Simulation summary

At the rVV10 level, hexagonal ZrS2 (P6_3mc) (under uniaxial strain of +1% in the [11-20] direction) shows a strain energy of 0.865 meV atom⁻¹ and a uniaxial tensile stress (negative in compression) of 1.177 GPa. According to HSE06, monoclinic TaW2Nb (C2/m) (remark: without LO-TO splitting) has a top zone-centre optical mode of 245 1/cm. According to PET-MAD-S 1.6 (machine-learned potential), B1 CdSe ((110)-plane biaxial strain: -1.2%) has an average volume per atom of 22.6 Å³/atom. Experimentally, unstrained CdSe (P63mc) has a volume of 28.05 Å³/atom (diffraction). According to r2SCAN, tetragonal PdS (P4_2/mmc) has an average volume per atom of 18.8 Å³/atom. Experimentally, PdS (P42/m) has a volume of 17.08 Å³/atom (diffraction). According to PBEsol, cubic ZrCo5 (F-43m) has a compression modulus of 209 GPa. According to r2SCAN-L, ScAgSSe (R3m) has an effective mass of electrons of 0.76 mₑ. According to SCAN, hexagonal Pd2Cu3In3 (P-62m) (fixed Pd2Au3In3 cell) has an electronic DOS in a window of about ±0.2 eV centered on the Fermi energy of 0.218 states/eV per atom. According to EAM (force field), W2AuPd3 (Pmm2) (+1.6% uniaxial strain along [001]) (remark: without LO-TO splitting) has a top zone-centre optical mode of 176 1/cm. According to PBEsol, monoclinic In2AlGaS2TeSe (Pm) has an avg. NN distance (Ga) of 2.325 Å and an avg. NN distance (Al) of 2.268 Å. At the PBEsol level, tetragonal KN3 (under uniaxial strain of -3% in the [100] direction, other dimensions fixed) (remark: without LO-TO splitting) shows a top zone-centre optical mode of 2107 1/cm. Experiment gives unstrained KN3 (I4/mcm) a highest zone-centre phonon of 2002 cm⁻¹ (infrared). At the MS2 level, rhombohedral AlRhF6 (R-3) (remark: doubtful: it includes the strain energy of another functional's geometry) shows an alloy formation enthalpy from the R-3c parent compounds RhF3 and AlF3 of 31.15 meV atom⁻¹. According to r2SCAN+rVV10, hexagonal BaNiGa (P6_3/mmc) has an average volume per atom of 24.8 Å³/atom. According to r2SCAN+D3(BJ), monoclinic SiGe3N4 (Pm) has an effective mass of electrons of 0.45 mₑ. According to PBEsol, rhombohedral ZnSiN2 (R3m) has a reciprocal of the direction-averaged inverse hole effective mass of 0.575 mₑ, a G_H of 93.12 GPa, a Young's modulus E in the Hill approximation of 239.3 GPa, a c11 of 336.0 GPa and a c12 of 122.5 GPa. According to r2SCAN, rhombohedral InGa2Al2As5 (R3m) has an average volume per atom of 23.9 Å³/atom. At the SOGGA level, hexagonal La2PdCuGe2 (P-6m2) shows an average volume per atom of 21.6 Å³/atom. At the DD-r2SCANH+SOC level, orthorhombic Tl4O4Cl2IBr (Fmm2) shows a calculated band gap of 1.59 eV. At the HISS level, cubic YAlF6 (Fm-3m) ((001)-plane biaxial strain: +3%) shows a calculated smallest valence-to-conduction band gap at the same k-point of 10.36 eV, a strain energy of 21.93 meV atom⁻¹ and a mean biaxial stress (tension positive) of 6.946 GPa. According to vdW-DF-cx, triclinic Cu2Hg2Sc2TeS5 (P1) (remark: doubtful: it includes the strain energy of another functional's geometry) has a formation energy of -0.86 eV atom⁻¹. According to PBEsol, CaZnGeH (P4/nmm) (on the lattice of CaNiGeH) has a calculated band gap of 0.00 eV. At the r2SCAN+D4 level, Au2GaAlO4 (P-6m2) shows a formation energy of -1.74 eV atom⁻¹. At the PBEsol level, HfTiTaN3 (I4mm) shows an average volume per atom of 10.5 Å³/atom. At the AM05 level, rhombohedral LaSF (R-3m) shows a formation energy of -3.05 eV atom⁻¹. At the r2SCAN+rVV10 level, orthorhombic Cu2ZnTiS2Se2 (Fmm2) shows a calculated band gap of 0.59 eV. According to LDA, MgZnHg4S5Se (Cm) (remark: doubtful: it includes the strain energy of another functional's geometry) has a formation energy of -0.52 eV atom⁻¹. At the PBEsol level, CeZrPd2Sb2 (C2/m) (-1.5% uniaxial strain along [11-20]) shows a unit-cell edge length a of 7.933 Å, a b of 4.487 Å, a c of 7.090 Å, a theoretical density of 9.050 g/cm³, a mean nearest-neighbour distance of 2.785 Å and a shortest Pd–X distance (X in the first shell) of 2.664 Å. At the r2SCAN level, orthorhombic MgCu2SiS4 (Pmn2_1) ((001)-plane biaxial strain: +1%) shows a maximum first-shell Cu–neighbour separation r_max of 2.334 Å and a strain perpendicular to the (001) plane of -0.683 %. According to PBEsol, monoclinic MgRuGe2O6 (C2/m) (fixed MgRuPb2O6 cell) has an electronic DOS in a window of about ±0.2 eV centered on the Fermi energy of 0.426 states/eV per atom, a spin polarization around the Fermi energy of 20.69 % and a maximum site-projected spin moment of 0.349 Bohr magnetons. At the BEEF-vdW level, K2AlTlTe4 (I-42m) shows an effective mass of electrons of 0.37 mₑ. At the r2SCAN+rVV10 level, trigonal CdPb2Se3 (P-3m1) shows a calculated band gap of 0.71 eV. According to rSCAN, D022 TaAl3 (I4/mmm) has an electronic DOS in a window of about ±0.4 eV centered on the Fermi energy of 0.161 states/eV per atom. At the PBEsol level, tetragonal Ga2SiS (I-42d) (under uniaxial strain of +2% in the [100] direction) (remark: doubtful) shows an average high-frequency dielectric constant of 12.15 and a static refractive index n(0) averaged over directions of 3.486.